First-principles data

formula; symmetry; system; method; remark; result; experimental value
tetragonal RhNiAl2(110) surface; P4/mmm; d_slab = 8.3 Å; GGA-PBEsol; -; "average nearest-neighbor distance 2.467 Å; vertical distance between the film's topmost and bottommost nuclei 6.381 Å; shortest nearest-neighbor distance 2.392 Å"; -
orthorhombic Li2GeO3; Cmc2_1; point defect Cl_O (4-fold site), substituted fraction x = 1/18; r2SCAN+D3(BJ); -; "theoretical maximum gap around the Fermi energy 2.627 eV; theoretical E_gap (HOMO-LUMO) 0.606 eV"; undoped Li2GeO3 (Cmc21): optical gap 6.0 eV
TiNiGa; P-62m; -; PW91; doubtful: it includes the strain energy of another functional's geometry; enthalpy of formation -0.53 eV/atom; -
rhombohedral FePd; R-3m; -; GGA-PBE; -; average volume per atom 13.9 Å³ per atom; -
Ga4As3P; P-43m; -; GGA-PBEsol; -; "theoretical maximum gap around the Fermi energy 0.737 eV; theoretical E_gap (HOMO-LUMO) 0.737 eV"; Ga4As3P (alloy, F-43m): band gap 1.72 eV (film, photoluminescence)
CaHfSi2; Amm2; (010) surface, 6.0 Å film; DFT-LDA; -; electron work function 3.89 eV; -
orthorhombic Al5InGa2N6As2; Imm2; -; r2SCAN+rVV10; doubtful: it includes the strain energy of another functional's geometry; enthalpy of formation -0.79 eV/atom; -
MnFeCo2; Imm2; -; GGA-PBE; doubtful: it includes the strain energy of another functional's geometry; enthalpy of formation 0.01 eV/atom; -